* L21 GaPd₂Sc: DFT-r2SCAN (remark: has imaginary modes; without LO-TO splitting) highest phonon wavenumber at q = 0 (without LO–TO splitting) 234 cm⁻¹
* BiPtSc [F-43m]: DFT-r2SCAN (remark: without LO-TO splitting) highest phonon wavenumber at q = 0 (without LO–TO splitting) 201 cm⁻¹
* pyrochlore lanthanum hafnate [Fd-3m]: DFT-r2SCAN (remark: without LO-TO splitting) highest phonon wavenumber at q = 0 (without LO–TO splitting) 756 cm⁻¹ [experiment: highest zone-centre phonon 755 cm⁻¹ (pyrochlore, powder, highest Raman-active mode, F2g, Raman spectroscopy)]
* Ba3SnTa2O9 [P-3m1]: DFT-r2SCAN (remark: has imaginary modes; without LO-TO splitting) highest phonon wavenumber at q = 0 (without LO–TO splitting) 793 cm⁻¹
* AsF₁₀Nb [P-1]: r2SCAN+rVV10 (remark: without LO-TO splitting) highest phonon wavenumber at q = 0 (without LO–TO splitting) 789 cm⁻¹
* HgTe₃Zn₂ [Cc]: r2SCAN+rVV10 (remark: without LO-TO splitting) highest phonon wavenumber at q = 0 (without LO–TO splitting) 186 cm⁻¹
* FeTiSbO6 [P42nm]: r2SCAN+U (remark: without LO-TO splitting) highest phonon wavenumber at q = 0 (without LO–TO splitting) 793 cm⁻¹
* Zn2AlCr3S8 [R-3m]: DFT-r2SCAN (remark: without LO-TO splitting) highest phonon wavenumber at q = 0 (without LO–TO splitting) 406 cm⁻¹
* MnO₆TeY [C2/c]: r2SCAN+U (remark: without LO-TO splitting) highest phonon wavenumber at q = 0 (without LO–TO splitting) 754 cm⁻¹
* Au₅Sr [P6/mmm]: DFT-r2SCAN (remark: without LO-TO splitting) highest phonon wavenumber at q = 0 (without LO–TO splitting) 171 cm⁻¹
* w-boron nitride: DFT-r2SCAN (remark: without LO-TO splitting) highest phonon wavenumber at q = 0 (without LO–TO splitting) 1146 cm⁻¹ [experiment: BN (hexagonal, AA' stacking, P63/mmc): highest zone-centre phonon 1366 cm⁻¹ (Raman spectroscopy)]
* rhombohedral samarium oxyfluoride: DFT-r2SCAN (remark: without LO-TO splitting) highest phonon wavenumber at q = 0 (without LO–TO splitting) 473 cm⁻¹